LaLuO3 in P3m1, -1% biaxial strain in the (0001) plane by r²SCAN => mean atomic volume 14 Å³ per atom
GeSiCSn in P3m1, biaxial ε_∥ = -2%, (0001) plane by PBEsol => mean atomic volume 18 Å³ per atom
Cu2AlSb in Pmn21, uniaxially strained by +1.5% along [001] by PBE => mean atomic volume 17 Å³ per atom
InGaTe2 in P63mc by PET-OMAD-S+D3(BJ) (machine-learned potential) => mean atomic volume 30 Å³ per atom
Ga3AsSb2 in Imm2, uniaxially strained by +1% along [010] by PBEsol => mean atomic volume 27 Å³ per atom
FeBr3 in R-3 by rev-vdW-DF2 (remark: not the ground state) => mean atomic volume 27 Å³ per atom
rock-salt MgS in Fm-3m, at 2.5 GPa by PBEsol => mean atomic volume 17 Å³ per atom [observed: MgS (Fm-3m) at ambient pressure: volume = 17.61 Å³/atom (diffraction)]
TaNbO5 in P21/m, -1.2% uniaxial strain along [010] by PET-OMat-S (machine-learned potential) => mean atomic volume 14 Å³ per atom
Hf2TiO6 in P-3m1 by SevenNet-0+D3(BJ) (machine-learned potential) => mean atomic volume 10 Å³ per atom
NbSi2CGe2 in P3m1 by PET-MAD-S 1.6 (machine-learned potential) => mean atomic volume 16 Å³ per atom
In2Te3 in Cc by AM05 => mean atomic volume 37 Å³ per atom [observed: In2Te3 (F-43m): volume = 35.18 Å³/atom (diffraction)]
Bi2O2Se in I4/mmm, uniaxially strained by -0.8% along [001] by PBEsol+D3(BJ) => mean atomic volume 18 Å³ per atom [observed: unstrained Bi2O2Se (I4/mmm): volume = 18.49 Å³/atom (diffraction)]